1. TiO2(B) (space group C2/m): MACE-MPA-0 (machine-learned potential) volume 12 Å³ per atom [observed: TiO2 (P42/mnm): volume 10.39 Å³/atom (300 K, diffraction)]
2. AuPd(11$\bar{2}$0) slab (space group R$\bar{3}$m), 9.9 Å film: EAM (force field) surface energy 1.4 J/m²
3. CdPbTe$_2$(11$\bar{2}$0) slab (space group R$\bar{3}$m), 6.6 Å film: DFT-PBE (remark: doubtful: the gap is so narrow that the bands may be crossed or inverted) calculated smallest direct gap 0.209 eV
4. Ta$_3$Ge$_5$Si (space group C2), substitutional Nb on the Ta site (Nb$_\text{Ta}$) (next to 7 Ge and 3 Si), 1 in 9: DFT (r2SCAN) density of states within about 0.4 eV of the Fermi level 0.300 states/eV per atom
5. CoNiCu2 (space group Cm): DFT (r2SCAN) (remark: doubtful: it includes the strain energy of another functional's geometry) energy of formation 0.1 eV per atom
6. InCuSTe (space group R3m), substitutional Cd on the Cu site (Cd$_\text{Cu}$), 1 in 7: DFT (r2SCAN) density of states within about 0.4 eV of the Fermi level 0.256 states/eV per atom
7. Zn$_5$S$_2$Se$_2$Te(100) slab (space group I$\bar{4}$m2), 8.1 Å film: PBE+D3(BJ) (remark: doubtful: it includes the strain energy of another functional's geometry) surface energy 0.5 J/m²
8. hafnium silicon selenide (HfSiSe) (space group P4/nmm), neutral Si vacancy (V$_\text{Si}$), 24-atom cell, from the pure elements: DFT (r2SCAN) (remark: doubtful: it includes the strain energy of another functional's geometry) defect formation energy 2.4 eV
9. Hf6CoBi2 (space group P-62m): DFT-PBE density of states within about 0.4 eV of the Fermi level 0.727 states/eV per atom
10. ordered AlP$_{0.25}$As$_{0.75}$ (space group Pmm2), neutral P vacancy (V$_\text{P}$), 32-atom cell: PBE+D3(BJ) net spin moment of the cell 1 μB, largest spin moment on one atom 0.082 μB
11. ordered ZnS$_{0.5}$Te$_{0.5}$(11$\bar{2}$0) slab (space group R3m), 6.1 Å film: HSE06@PBE calculated band gap 2.6 eV [observed: bulk ZnS0.5Te0.5 (alloy): band gap 2.36 eV]
12. Th2Cd (space group I4/mcm): DFT-PBEsol volume 28 Å³ per atom
13. iron tetraboride (FeB$_4$) (space group Pnnm): DFT (LDA) (remark: doubtful: it includes the strain energy of another functional's geometry) energy of formation -0.2 eV per atom
14. NiHf, (001)-oriented film, about 10 Å thick, with Zr for the outermost Hf: PW91 work function 4.0 eV
15. Al2PAs (space group P3m1), (11-20) surface, 9.9 Å film: DFT (r2SCAN) calculated band gap 2.0 eV
16. GaAlV$_2$O$_6$ (space group R3): vdW-DF2 net moment 0.4 μB per atom